Calculated properties

## orthorhombic Mn3O5B (Pbam)
r2SCAN+U results
volume: 10.3 Å^3/atom
experimental value: volume = 9.74 Å³/atom (diffraction)

## monoclinic PdCuF4 (P21/c)
r2SCAN results
volume: 13.1 Å^3/atom